{"formula": "δ2-molybdenum mononitride", "case": "uniaxially strained by +3% along [11-20]", "xc": "PET-OMat-S (machine-learned potential)", "volume [Å3/atom]": 10.2, "experiment": "unstrained MoN (P63mc): volume 10.01 Å³/atom (diffraction)"}
{"formula": "ZrSnSe4", "sg": "P2/m", "xc": "PBE+D3(BJ)", "ΔEf [eV per atom]": -0.80}
{"formula": "kagome-staircase manganese orthovanadate", "xc": "PBE+U", "volume [Å3/atom]": 12.5, "experiment": "volume 11.99 Å³/atom (diffraction)"}
{"formula": "Pb2ZrSnO6", "sg": "Fm-3m", "xc": "PBEsol", "volume [Å3/atom]": 13.9}
{"formula": "trigonal La2S2Te", "sg": "P-3m1", "case": "lattice fixed to that of Nd2S2Te", "xc": "r2SCAN", "lowest optical-branch frequency at the BZ center (negative for an imaginary mode) [cm^-1]": 84.92}
{"formula": "cubic iron monosilicide", "sg": "F-43m", "xc": "LDA", "maximum spin magnetic moment on a single atom [Bohr magnetons]": 0.000}
{"formula": "La2Ag4AlGa", "sg": "R-3m", "xc": "PET-MAD-S 1.6 (machine-learned potential)", "remark": "without LO-TO splitting", "highest-frequency Γ mode without LO–TO splitting [cm^-1]": 221}
{"formula": "BaCaTi2O6", "sg": "Cmcm", "xc": "revPBE", "remark": "doubtful", "hole conductivity effective mass (directional harmonic mean) [mₑ]": 1.383}
{"formula": "hexagonal GaGdSb2", "sg": "P6/mmm", "xc": "PBE+U", "a [angstrom]": 13.16, "cell length c [angstrom]": 4.210}
{"formula": "monoclinic Al4ZnMgO8", "sg": "Cm", "case": "+0.75% isotropic strain within the (001) plane", "xc": "r2SCAN", "E_strain [meV per atom]": 0.889, "mean biaxial stress (tension positive) [GPa]": 2.204}
{"formula": "YCrO3", "sg": "Pnma", "xc": "PBE", "remark": "not the ground state", "a [angstrom]": 5.582, "b-axis lattice constant [angstrom]": 7.591, "cell length c [angstrom]": 5.268, "density [g/cm3]": 5.621, "nearest-neighbor distance averaged over all atoms [angstrom]": 2.048, "distance from yttrium to the closest atom in its first coordination shell [angstrom]": 2.237, "experiment": "a = 5.512, b = 7.535, c = 5.246 Å (orthorhombic distorted perovskite, ceramic, 300 K, Pnma setting, powder XRD, on the paper's own axes), density 5.746 g/cm³ (perovskite, from unit-cell volume)"}
{"formula": "Ag2BiAsSnS6", "sg": "P312", "xc": "LDA", "DOS within ~0.4 eV of EF [states/eV per atom]": 0.122}
{"formula": "orthorhombic InGaAsBi", "sg": "Pmm2", "xc": "PBE", "density [g/cm3]": 6.180, "nearest-neighbor distance averaged over all atoms [angstrom]": 2.660, "a [angstrom]": 4.405, "b-axis lattice constant [angstrom]": 4.477, "cell length c [angstrom]": 6.382, "⟨d⟩ from the Bi site to its 4 NNs [angstrom]": 2.830}
{"formula": "cubic AuV6Si", "sg": "Pm-3", "xc": "LDA", "DOS within ~0.2 eV of EF [states/eV per atom]": 1.840, "maximum spin magnetic moment on a single atom [Bohr magnetons]": 0.000}
{"formula": "orthorhombic Ru3WTi2", "sg": "Cmmm", "case": "-1.5% strain along [100], no Poisson relaxation", "xc": "PBE", "DOS within ~0.2 eV of EF [states/eV per atom]": 0.987, "E_strain [meV per atom]": 4.176, "uniaxial tensile stress (negative in compression) [GPa]": -5.544}
{"formula": "cadmium iodide", "case": "atomically thin sheet", "xc": "vdW-DF-cx", "VBM depth below vacuum [eV]": 6.09}
{"formula": "hexagonal tungsten phosphide", "sg": "P-6m2", "xc": "vdW-DF-C09", "volume [Å3/atom]": 14.5, "experiment": "WP (Pnma): volume 14.39 Å³/atom (diffraction)"}
{"formula": "trigonal Sn2NbS4Se2", "sg": "P3m1", "xc": "PBE+D3(BJ)", "DOS within ~0.2 eV of EF [states/eV per atom]": 0.278}
{"formula": "monoclinic SiGe5N8", "sg": "Pm", "case": "+1.5% isotropic strain within the (010) plane", "xc": "PBEsol", "average electron effective mass [mₑ]": 0.27}
{"formula": "B4N3P", "sg": "Cm", "case": "+2.4% shear strain between [010] and [100]", "xc": "PBE", "hole conductivity effective mass (directional harmonic mean) [mₑ]": 0.360, "E_strain [meV per atom]": 3.021, "shear stress [GPa]": 5.413}
{"formula": "tetragonal protactinium tetrachloride", "sg": "I41/amd", "case": "lattice fixed to that of PaBr4", "xc": "LDA", "magnetization M [μB per atom]": 0.20}
{"formula": "cubic W4K3O12", "sg": "Im-3m", "xc": "r2SCAN", "DOS within ~0.4 eV of EF [states/eV per atom]": 0.175}
{"formula": "monoclinic NbTa5", "sg": "P2/m", "case": "under biaxial strain of +1.5% in the (001) plane, other dimensions fixed", "xc": "PBEsol", "DOS within ~0.2 eV of EF [states/eV per atom]": 1.342, "E_strain [meV per atom]": 10.50, "mean biaxial stress (tension positive) [GPa]": 6.327}
{"formula": "tetragonal Ga2AsSb", "sg": "P-4m2", "xc": "PBE", "remark": "doubtful: the k-mesh, or the interpolation on it, may be too coarse", "DOS within ~0.2 eV of EF [states/eV per atom]": 0.370}